Formula & Symmetry & Case & Method & Remark & Highest Γ-point phonon frequency [cm⁻¹] & measured \\
\hline
FeCo$_3$Pt$_2$ & P2/m & - & EAM (force field) & without LO-TO splitting & 279 & - \\
CeSnO4 & P4/mmm & -3% biaxial strain in the (001) plane & r²SCAN & without LO-TO splitting & 638 & - \\
Al4PNSb2 & Amm2 & - & PET-OMat-S (machine-learned potential) & without LO-TO splitting & 540 & - \\
PtSi$_4$C$_4$Sn & P3m1 & (11-20) plane strained biaxially by +0.5% & PET-OMat-S (machine-learned potential) & without LO-TO splitting & 863 & - \\
chalcopyrite GaAlP$_2$ & - & - & GGA-PBEsol & without LO-TO splitting & 439 & - \\
LiTlZrF6 & P312 & constrained to the LiTlTiF6 lattice & GGA-PBEsol & without LO-TO splitting & 581 & - \\
RaAg$_2$Cl$_6$ & Immm & - & PET-MAD-S 1.6 (machine-learned potential) & without LO-TO splitting & 289 & - \\
Cu3Au-type MnNi$_3$ & - & - & GGA-PBEsol & without LO-TO splitting & 301 & - \\
Sr$_3$SSe$_2$ & P-3m1 & +1% [1-100] uniaxial strain, lateral dimensions fixed & HISS & without LO-TO splitting & 237 & - \\
CuGeNS & P6$_3$mc & - & SevenNet-0 (machine-learned potential) & without LO-TO splitting & 887 & - \\
K2AlTlI6 & R3 & on the lattice of K2ScTlI6 & r²SCAN & without LO-TO splitting & 204 & - \\
Mg3ZnO4 & Pmm2 & - & GGA-PBEsol & without LO-TO splitting & 549 & - \\
Sc2O3 & P63/mmc & - & GGA-PBEsol & without LO-TO splitting & 663 & Sc2O3 (Ia-3): highest zone-centre phonon = 669 cm⁻¹ (powder, Raman) \\
Ag$_2$PbSiTe$_4$ & I-42m & - & r²SCAN & without LO-TO splitting & 331 & - \\
Mg$_2$In$_2$O$_5$ & R3m & +3% uniaxial deformation along [0001] & GGA-PBEsol & without LO-TO splitting & 682 & - \\
delafossite LaCuO$_2$ & - & - & PET-OMAD-S (machine-learned potential) & without LO-TO splitting & 626 & highest zone-centre phonon = 652 cm⁻¹ (3-layer polytype, powder, Raman) \\
WInO$_4$ & Cmmm & - & vdW-DF-cx & without LO-TO splitting & 782 & - \\
Cs2Ac2SeS3 & Pm & +1.6% uniaxial strain along [100] & GGA-PBEsol & without LO-TO splitting & 227 & - \\
Sc$_2$AsBi & P6$_3$/mmc & at 1.5 GPa & r²SCAN & without LO-TO splitting & 262 & - \\
GeSi$_{10}$C & P3m1 & (11-20) plane strained biaxially by +1.5% & SG4 & without LO-TO splitting & 703 & - \\
Cd2Hg3S3Se2 & Imm2 & +2.4% biaxial strain in the (001) plane, other dimensions held & Stillinger-Weber (force field) & without LO-TO splitting & 342 & - \\
ZrSn$_2$S$_4$Se$_2$ & Cm & (010) plane strained biaxially by -0.75% & rVV10 & without LO-TO splitting & 314 & - \\
InGa$_2$PBi$_2$ & I-4m2 & - & GGA-PBEsol & without LO-TO splitting & 283 & - \\
Ca$_2$BiSb$_2$ & Immm & (100) plane strained biaxially by -1.2% & GGA-PBEsol & without LO-TO splitting & 193 & - \\
SnGeSi & C2/m & (100) plane strained biaxially by -2.4% & HSE06 & without LO-TO splitting & 472 & - \\
zinc-blende boron monophosphide & F-43m & -2.4% [001] uniaxial strain, lateral dimensions fixed & GGA-PBEsol & without LO-TO splitting & 831 & unstrained BP (zinc blende, F-43m): highest zone-centre phonon = 794 cm⁻¹ (300 K, Raman scattering) \\
Zr$_2$S$_2$SeTe & P3m1 & - & optB88-vdW & without LO-TO splitting & 314 & - \\
LaPd5P & P4/mmm & - & HSE06 & without LO-TO splitting & 281 & - \\
boron nitride & Fmm2 & - & rVV10 & without LO-TO splitting & 1327 & BN (hexagonal, AA' stacking, P63/mmc): highest zone-centre phonon = 1367 cm⁻¹ (infrared spectroscopy) \\
zinc-blende SiGe & F-43m & at 4.5 GPa & GGA-PBEsol & without LO-TO splitting & 427 & Si0.5Ge0.5 (diamond-type random alloy, Fd-3m): highest zone-centre phonon = 490 cm⁻¹ (film, 300 K, Raman scattering) \\
KTlPb$_2$Br$_6$ & R3 & - & r²SCAN & without LO-TO splitting & 148 & - \\
famatinite Cu3SbS4 & I-42m & +1% uniaxial strain along [100] & GGA-PBEsol & without LO-TO splitting & 305 & Cu3SbS4 (I-42m): highest zone-centre phonon = 344 cm⁻¹ (film, Raman) \\